DFT results

| crystal | space group | case | measured | method | remark | result |
|---|---|---|---|---|---|---|
| ordered Al0.5Ga1.5SiO5 | Cm | - | - | PBEsol | - | transverse speed of sound in a polycrystal 4.388 km/s; elastic Debye temperature 681.0 K |
| ordered BaCdPBr0.75Cl0.25 | R3m | - | - | r2SCAN+D3(BJ) | - | mean electron mass 0.20 electron masses |
| cesium tetrabromogallate (CsGaBr4) | Pnma | - | - | HSE06 | - | calculated band gap 4.77 eV |
| TiTaAl | P63/mmc | - | - | PBEsol | - | density of states within about 0.2 eV of the Fermi level 0.409 states/eV per atom; shear modulus (Hill average) 90.62 GPa; Young's modulus (Hill average) 227.9 GPa; elastic constant C11 289.6 GPa; elastic constant C12 106.6 GPa; elastic constant C13 69.07 GPa |
| ordered Rb0.5Na0.5PbAs | P3m1 | (11-20) surface, film thickness 4.3 Å | - | HSE06 | - | electron affinity 1.85 eV |
| B11 TiAu | - | Bi_Au defect, 1 in every 16 substituted | - | r2SCAN+SOC | doubtful: it includes the strain energy of another functional's geometry | substitution energy 1.58 eV |
| beta-trisilicon tetranitride | - | - | Si3N4 (amorphous): band gap 5.0 eV (stoichiometric) | WC | - | calculated widest gap near the Fermi level 4.198 eV; calculated gap between filled and empty levels 4.198 eV |
| FrGaP | Immm | (100) surface, 3.9 Å film | - | HSE06 | - | ionization potential 3.86 eV |
| Ba2Ga3Al4Ge | P-4m2 | neutral Ga_i defect, 40-atom supercell, referenced to the pure elements | - | PBEsol | - | defect formation energy 2.31 eV |
| ScCr2Te4 | C2/m | (001) surface, film thickness 12.2 Å | - | LDA | - | net moment 0.98 μB per atom |
| SnSi2 | P2/m | neutral H_i defect, silicon-rich, 24 atoms/cell | - | LDA | doubtful: it includes the strain energy of another functional's geometry | defect formation energy 0.84 eV |
| Zr5P2Se4 | C2/m | neutral P_Se defect (6-fold site), simulation box of 33 atoms | - | r2SCAN+D3(BJ) | - | density of states within about 0.4 eV of the Fermi level 0.358 states/eV per atom |
| Hf6Ta2C5N3 | Pm | neutral V_Hf defect (site 6 of 6), 32-atom supercell, referenced to the pure elements | - | r2SCAN | - | defect formation energy 6.05 eV |
| MgSc2Se | R-3m | (11-20) surface, 7.2 Å film | - | r2SCAN | - | density of states within about 0.2 eV of the Fermi level 0.789 states/eV per atom |
| Ca5PdGa2 | Fmmm | In substituting for Ga, 1 in 8 | - | r2SCAN | - | density of states within about 0.4 eV of the Fermi level 0.708 states/eV per atom |
| Ir2CoZn | I-4m2 | (100) surface, film thickness 3.7 Å | - | PBEsol+DMFT | - | largest lasting moment of a d shell in the paramagnet 0.875 μB; largest instantaneous moment of a d shell 1.651 μB; mass enhancement of the quasiparticles 1.824 |
| hexagonal WSi2 | P6222 | - | - | WC | - | calculated gap between filled and empty levels 0.000 eV |
| PtB | I4/mmm | - | PtB (P63/mmc): volume 9.91 Å³/atom (diffraction) | r2SCAN+D3(BJ)-ATM+SOC | - | volume 13.6 Å³ per atom |
| germanium disulphide (GeS2) | Fdd2 | (010) surface, film thickness 15.0 Å | - | PBEsol | - | electron affinity 4.49 eV |
| Zr5C3N2 | C2/m | Nb_Zr defect (site 3 of 3), 1 in every 15 substituted | - | mBEEF | - | density of states within about 0.4 eV of the Fermi level 0.242 states/eV per atom |
| Zr3CN2 | P-6m2 | neutral V_C defect, simulation box of 36 atoms | - | r2SCAN | - | mean outward shift of the defect site's first shell of neighbours 0.067 Å; largest shift of a host atom 0.111 Å |
| B2 uranium monoarsenide | - | Pb_As defect, 1 in every 16 substituted | - | MACE-MPA-0 (machine-learned potential) | - | substitution energy 2.69 eV |
| InBPSb | P3m1 | - | - | PET-OMAD-S (machine-learned potential) | - | shear modulus (Hill average) 42.47 GPa; Young's modulus (Hill average) 106.9 GPa; elastic constant C11 132.1 GPa; elastic constant C12 41.18 GPa; elastic constant C13 34.07 GPa; elastic constant C33 186.5 GPa |
| SrCuNiF6 | C2 | neutral F_i defect, simulation box of 27 atoms | - | LC-ωPBE | - | calculated gap between filled and empty levels 6.313 eV; net spin moment of the cell 10 μB; largest spin moment on one atom 1.784 μB |
| ilmenite-type magnesium metasilicate | - | Au_Si defect, dopant: Au, 12.5% | undoped MgSiO3 (enstatite, Pbca): band gap 8.8 eV (300 K, normal-incidence specular reflectance) | DD-r2SCANH | doubtful | calculated widest gap near the Fermi level 4.146 eV |
| Y3Ge2 | P4/mbm | - | - | r2SCAN+SOC | - | density of states within about 0.2 eV of the Fermi level 0.809 states/eV per atom |
| Ni5SiSe2 | I4/mmm | - | - | r2SCAN+D3(BJ) | - | lattice constant a 3.530 Å; lattice constant c 17.66 Å; density 7.234 g/cm³; mean distance to the nearest neighbour 2.344 Å; mean spacing of the layers 8.831 Å |
| HfPdCu | I4mm | (100) surface, film thickness 8.4 Å | - | r2SCAN | - | surface energy 2.37 J/m² |
| Ba3ScRu2O9 | P-3m1 | K_Ba defect (site 1 of 2), 1 in every 6 substituted | - | PET-OMat-S (machine-learned potential) | - | substitution energy 2.91 eV |
| NiAs-type scandium monotelluride | - | B_Te defect, dopant: B, 12.5% | - | r2SCAN | - | lattice constant a 4.101 Å; lattice constant c 6.768 Å; mean distance from the doped site to its 6 nearest neighbours 2.495 Å; change in volume per atom -4.120 % |
| Zr4Ni4LiAg | P4/m | - | - | r2SCAN+rVV10 | - | density of states within about 0.4 eV of the Fermi level 0.686 states/eV per atom |
| TiCoSn | P63/mmc | (11-20) surface, 8.8 Å film | - | PBEsol | - | surface energy 1.71 J/m² |